Computed values

Within DFT-HSE06, ordered Na0.5Li0.5AlTe2 (space group No. 7) is found to have a net spin moment of 0.0 Bohr magnetons per atom.

Within DFT-r2SCAN, TiVNi2Si2 (space group P21/m) is found to have a net spin moment of 0.0 Bohr magnetons per atom.

Within DFT-r2SCAN, Ba2PdP2 (space group No. 71) is found to have a net spin moment of 0.0 Bohr magnetons per atom.

Within r²SCAN+D4, IrTeBr (space group No. 12) is found to have a net spin moment of 0.0 Bohr magnetons per atom.

Within r²SCAN+rVV10, Na2PdTe2 (space group No. 71) is found to have a net spin moment of 0.0 Bohr magnetons per atom.

Bi2B4O6Se3 (space group P-3) was studied in DFT-r2SCAN, where its net spin moment equals 0.0 Bohr magnetons per atom.

RbAgCl3 (space group No. 139) was studied in r²SCAN+D3, where its net spin moment equals 0.0 Bohr magnetons per atom.

Within DFT-r2SCAN, TiNbO4 (space group No. 65) is found to have a net spin moment of 0.1 Bohr magnetons per atom.

Within DFT-r2SCAN, Na2SnTeO6 (space group R3) is found to have a net spin moment of 0.0 Bohr magnetons per atom.

Measurements on EuCuAs (P63/mmc) find a saturation moment per atom of 2.347 μB (hexagonal BeZrSi-type, single crystal, in a saturating field, 2 K, magnetometry). Within DFT-r2SCAN, EuCuAs (space group No. 194) is found to have a net spin moment of 2.3 Bohr magnetons per atom.

Ag2CO3 (space group C2/m) was studied in optB86b-vdW, where its net spin moment equals 0.0 Bohr magnetons per atom.

Within r²SCAN+rVV10, TlWF6 (space group No. 148) is found to have a net spin moment of 0.1 Bohr magnetons per atom.